When SnGe3SSe3 in Pmm2 (+0.75% uniaxial strain along [001]) is calculated with GGA-PBEsol, the volume per atom is 22 A^3/atom.
When ZrTiAs2 in P3m1 (P3m1 order with 32% unlike pairs) is calculated with BLYP, the volume per atom is 20 A^3/atom.
We ran MEAM (force field) on MnFe2 in Fmmm and found that its volume per atom is 12 A^3/atom.
We ran DFT-LDA on ordered Sn0.5Ge0.5Se0.75Te0.25 in P4/mmm (at 1 GPa) and found that its volume per atom is 24 A^3/atom.
We ran GFN1-xTB (tight binding) on ordered Si0.5Sn0.5 in P6_3mc and found that its volume per atom is 27 A^3/atom.
We ran GGA-PBEsol on Nb4VC5 in R-3m (at 2 GPa) and found that its volume per atom is 11 A^3/atom.
When CsCl-type cesium iodide in Pm-3m is calculated with GGA-PBEsol, the volume per atom is 46 A^3/atom. When it is measured, the volume is 47.62 Å³/atom (diffraction).
When ordered Ge0.75Si0.25 in P-6m2 is calculated with Tersoff (force field), the volume per atom is 22 A^3/atom.
We ran GGA-PBE on VWCO in P3m1 and found that its volume per atom is 12 A^3/atom.
When ordered In0.25Al0.75P0.5As0.5 in R3m is calculated with GFN1-xTB (tight binding), the volume per atom is 23 A^3/atom.
When TiHfCN in P4/mmm (under biaxial strain of +1.5% in the (001) plane) is calculated with DFT-LDA, the volume per atom is 11 A^3/atom.
When Cu2TlTe2 in I4/mmm (under biaxial strain of +0.5% in the (001) plane) is calculated with PET-MAD-S 1.6 (machine-learned potential), the volume per atom is 25 A^3/atom.
When RhAl2 in P4/mmm is calculated with DFT-LDA, the volume per atom is 16 A^3/atom.
We ran PET-OMAD-S+D3(BJ) (machine-learned potential) on TiGeSiN4 in Pm and found that its volume per atom is 12 A^3/atom.
We ran GGA-PBEsol on rutile SnO2 in P42/mnm (-1% biaxial strain in the (110) plane) and found that its volume per atom is 12 A^3/atom. When unstrained SnO2 (P42/mnm) is measured, the volume is 11.92 Å³/atom (diffraction).
We ran PET-OMAD-S (machine-learned potential) on SnSi5Ge6 in Pmm2 and found that its volume per atom is 22 A^3/atom.
We ran GGA-PBE on cubic HfO2 in Fm-3m and found that its volume per atom is 11 A^3/atom. When HfO2 (Fm-3m) is measured, the volume is 11.15 Å³/atom (diffraction).
We ran rev-vdW-DF2 on ordered AlP0.25As0.5Sb0.25 in Pmm2 and found that its volume per atom is 24 A^3/atom.
When Pb2FeCoO6 in Fm-3m (at 4 GPa) is calculated with DFT-LDA, the volume per atom is 10 A^3/atom.
We ran PBE+D3(BJ) on ordered GaTe0.5Se0.5 in P-6m2 (uniaxial [11-20] strain of -1%) and found that its volume per atom is 27 A^3/atom.
When SrCaAl4Si4 in P2/m (-1% biaxial strain in the (001) plane) is calculated with GGA-PBE, the volume per atom is 22 A^3/atom.
We ran SevenNet-l3i5 (machine-learned potential) on ordered Mg0.25Cd0.25Zn0.5Se in Amm2 and found that its volume per atom is 27 A^3/atom.
When ordered Mg0.75Zn0.25O in C2/m is calculated with rigid-ion Morse (force field), the volume per atom is 9 A^3/atom.
We ran PW91 on SrHgPCl in Pmm2 and found that its volume per atom is 27 A^3/atom.